crystal; symmetry; method; remark; result; measured
BeCN2; P63cm; HSE06; -; theoretical direct band gap 3.50 eV; -
AuInO2; C2/m; HSE06; -; theoretical direct band gap 0.97 eV; -
La2AgSbO6; P21/c; HSE06; -; "theoretical direct band gap 3.51 eV; theoretical band gap including spin-orbit coupling 3.47 eV"; -
SnGe4Si3; P-43m; HSE06; -; "theoretical direct band gap 0.78 eV; theoretical band gap including spin-orbit coupling 0.67 eV"; -
phenacite-type lithium molybdate; -; HSE06; -; theoretical direct band gap 6.00 eV; -
Tl2AgAlF6; Fm-3m; HSE06; -; "theoretical direct band gap 5.02 eV; theoretical band gap including spin-orbit coupling 4.80 eV; density ρ 6.87 g/cm3; energy above the convex hull of competing phases -17 meV/atom"; -
TlTaF8; P-1; HSE06; -; "theoretical direct band gap 5.27 eV; theoretical band gap including spin-orbit coupling 5.25 eV"; -
Mg3ZnIn8S16; Pm; HSE06; -; theoretical direct band gap 2.08 eV; -
praseodymium titanate (Pr2Ti2O7); Fd-3m; HSE06; 4f levels left out; theoretical direct band gap 4.49 eV; -
Ca5Al2Si2N8; Pbcn; HSE06; -; theoretical direct band gap 4.01 eV; -
titanium dioxide (TiO2); Pbca; HSE06; -; theoretical direct band gap 3.73 eV; TiO2 (anatase, I41/amd): smallest direct gap 3.5 eV
Zn2VO4; Imma; r²SCAN; -; theoretical direct band gap 0.78 eV; -
Lu8Ge3RuO20; P1; HSE06; -; "theoretical direct band gap 2.81 eV; theoretical band gap including spin-orbit coupling 2.80 eV"; -
V2O5; P4/n; HSE06; -; theoretical direct band gap 2.56 eV; V2O5 (Pmmn): smallest direct gap 2.3 eV (powder, diffuse reflectance)
Ba4La2Ti3Nb2O18; R-3m; HSE06; -; "theoretical direct band gap 3.88 eV; theoretical band gap including spin-orbit coupling 3.87 eV; density ρ 6.27 g/cm3; energy above the convex hull of competing phases 30 meV/atom"; -
Be2Cl3F; I41/acd; PBEsol; -; theoretical direct band gap 6.43 eV; -
Mg5Ti3O8; P-6m2; HSE06; -; theoretical direct band gap 1.97 eV; -
CsNa2Sb; Fm-3m; HSE06+D3; -; "theoretical direct band gap 1.72 eV; theoretical band gap including spin-orbit coupling 1.04 eV; density ρ 4.22 g/cm3; energy above the convex hull of competing phases 27 meV/atom"; -
Cd2I3; P-3m1; HSE06; -; theoretical direct band gap 2.84 eV; -
NbSeS2; P-1; HSE06; -; "theoretical direct band gap 0.85 eV; theoretical band gap including spin-orbit coupling 0.58 eV"; -
KInGe4Se9S; C2; HSE06; -; "theoretical direct band gap 2.92 eV; theoretical band gap including spin-orbit coupling 2.71 eV"; -
Hg3As4O12I2; C2/m; HSE06; -; "theoretical direct band gap 1.94 eV; theoretical band gap including spin-orbit coupling 1.75 eV"; -
Li6SrCa3P2N8; P21/c; HSEsol; -; "theoretical direct band gap 2.86 eV; theoretical band gap including spin-orbit coupling 2.69 eV; density ρ 2.95 g/cm3; energy above the convex hull of competing phases 15 meV/atom"; -
NH4Cd2F5; Pmmn; HSE06; -; "theoretical direct band gap 6.04 eV; theoretical band gap including spin-orbit coupling 5.76 eV"; -
NaAgBeSiS4; I-4; PBE0; -; "theoretical direct band gap 5.01 eV; density ρ 3.13 g/cm3; energy above the convex hull of competing phases 18 meV/atom"; -
Ra2Ba2CuAsS3; P63/mmc; HSE06; -; "theoretical direct band gap 1.58 eV; theoretical band gap including spin-orbit coupling 1.16 eV"; -
Cs2Ge2Se5; I-42m; HSE06; -; theoretical direct band gap 2.65 eV; -
Na2Ba2(O2)3; P21/c; HSE06; -; "theoretical direct band gap 4.92 eV; theoretical band gap including spin-orbit coupling 4.81 eV"; -
Zn2InAsTe2; Imm2; HSE06; -; theoretical direct band gap 1.54 eV; -
LuAlTe3; C2/m; HSE06+D3; -; "theoretical direct band gap 1.40 eV; theoretical band gap including spin-orbit coupling 1.14 eV; density ρ 6.20 g/cm3; energy above the convex hull of competing phases 66 meV/atom"; -
As4TeSe5; Cm; HSE06; -; theoretical direct band gap 1.10 eV; -
Ba2ScCl7; P21; HSE06; -; theoretical direct band gap 5.14 eV; -